Simulation summary

When In2Al (space group I4/mcm, #140) is calculated with hybrid DFT (HSE06), the formation enthalpy is 0.1 eV/atom.
We ran vdW-DF2 on Y6In3PN2 (space group C2/m, #12) (remark: doubtful: it includes the strain energy of another functional's geometry) and found that its formation enthalpy is -1.0 eV/atom.
We ran MACE-MPA-0 (machine-learned potential) on Ge5Si2C (space group Cmm2, #35) and found that its lowest optical phonon frequency at Γ (imaginary shown as negative) is 87.23 cm-1.
When SrYAl3Ga (space group R3m, #160) is calculated with vdW-DF2, the average DOS within approximately ±0.4 eV of the Fermi level is 0.549 states/eV per atom and the energy of mixing ΔE_mix (reference states: SrYAl4 and SrYGa4, both in space group F-43m) is 1.516 meV atom⁻¹.
When SeOF2 (space group Pca21, #29) is calculated with PET-OMAD-S+D3(BJ) (machine-learned potential), the average volume per atom is 15 Å^3/atom. When it is measured, the volume is 16.44 Å³/atom (diffraction).
When Li2BeS2 (space group Ibam, #72) is calculated with DFT (PBEsol), the relative permittivity ε_r (electronic contribution, averaged over directions) is 4.824 and the direction-averaged n(0) is 2.196.
We ran PBEsol on HSE06 bands with spin–orbit coupling on rock-salt MgSe (space group Fm-3m, #225) (uniaxial strain ε = -1% along [111]) and found that its directionally averaged electron mobility at 300 K is 145.8 cm2/V·s, its longitudinal electron mobility (parallel to stress, 300 K) is 143.2 cm2/V·s, its average electron mobility perpendicular to the stress at 300 K is 147.1 cm2/V·s, its Tr(μ_h)/3 at T = 300 K is 32.60 cm2/V·s, its longitudinal hole mobility μ_h (along the stress, T = 300 K) is 61.77 cm2/V·s and its mean transverse hole mobility μ_h (⊥ loading axis, T = 300 K) is 18.01 cm2/V·s.
When NbVAu2 (space group P4/mmm, #123) is calculated with hybrid DFT (HSE06), the average DOS within approximately ±0.4 eV of the Fermi level is 0.680 states/eV per atom, the max. Γ phonon freq. (computed cell) is 214.1 cm-1 and the energy of mixing ΔE_mix (reference states: NbAu and VAu, both in space group P4/mmm) is 8.520 meV atom⁻¹.
We ran DFT (r2SCAN) on Mg2BeZnS4 (space group R3m, #160) (remark: doubtful) and found that its c-axis lattice thermal conductivity at 300 K is 5.044 W/m·K.
When Cu2SnO2 (space group C2/c) is calculated with HISS, the conduction-band effective mass is 0.35 m₀.
When Cu3Au-type Mn3Ge (+2% (001) biaxial strain) is calculated with LAK, the average DOS within approximately ±0.2 eV of the Fermi level is 0.910 states/eV per atom, the average electron speed at the Fermi level is 3.924 10⁵ m/s, the spin polarization near the Fermi level is -60.01 %, the largest single-site spin moment (m_max) is 3.956 μ_B, the strain energy is 1.936 meV atom⁻¹ and the average of the two in-plane principal stresses (tension taken as positive) is 1.333 GPa. Experiment gives unstrained Mn3Ge (Pm-3m) an ordered moment of 0.87 μB (powder, for Mn, saturation magnetisation per Mn).
When MoAl5 (space group Amm2, #38) is calculated with PET-OMAD-S (machine-learned potential), the formation enthalpy is -0.1 eV/atom.
When AgZnBi (space group C2/m, #12) is calculated with DFT (r2SCAN), the lowest optical phonon frequency at Γ (imaginary shown as negative) is 36.89 cm-1.
When omega-Nb (space group P6/mmm, #191) is calculated with HISS, the average volume per atom is 18 Å^3/atom. When Nb (Im-3m) is measured, the volume is 17.98 Å³/atom (diffraction).
When RbTaO3 (space group R-3, #148) (lattice parameters set to KTaO3 values) is calculated with DFT (r2SCAN), the lowest optical phonon frequency at Γ (imaginary shown as negative) is 92.69 cm-1.
We ran HSE06+D3(BJ) on TiSn2S3Se3 (space group R3, #146) and found that its calculated bandgap is 0.7 eV.
We ran DFT (r2SCAN) on CsRbSbF5 (space group Amm2, #38) (-0.8% (100) biaxial strain) and found that its calculated smallest valence-to-conduction band gap at the same k-point is 5.410 eV.
We ran DFT (LDA) on Rb2MgCdF6 (space group Fm-3m) (+0.75% biaxial strain in the (001) plane) and found that its calculated smallest valence-to-conduction band gap at the same k-point is 4.865 eV.
We ran DFT (r2SCAN) on Ba2YSbO6 (space group Fm-3m, #225) (lattice parameters set to Ba2ScSbO6 values) and found that its lowest optical phonon frequency at Γ (imaginary shown as negative) is -51.54 cm-1.
When YGa2Ge2 (space group P-3m1) (on the lattice of YAl2Ge2) is calculated with DFT (PBEsol) (remark: doubtful), the ρλ figure of merit for c-axis transport is 31.35 10⁻¹⁶ Ω m².
We ran DFT (r2SCAN) on Ba2CrNbS6 (space group Fm-3m, #225) (remark: not the ground state) and found that its formation enthalpy is -1.6 eV/atom.
We ran DFT (PBEsol) on CsBeAs (space group P-6m2) and found that its conduction-band effective mass is 0.33 m₀.
We ran SevenNet-l3i5 (machine-learned potential) on TaTiRu10 (space group Imm2) and found that its formation enthalpy is -0.1 eV/atom.
When SnCdSeTe (space group Pmc21) (on the lattice of SnGeSeTe) is calculated with r²SCAN+rVV10 (remark: without LO-TO splitting), the top zone-centre optical mode is 168 cm-1.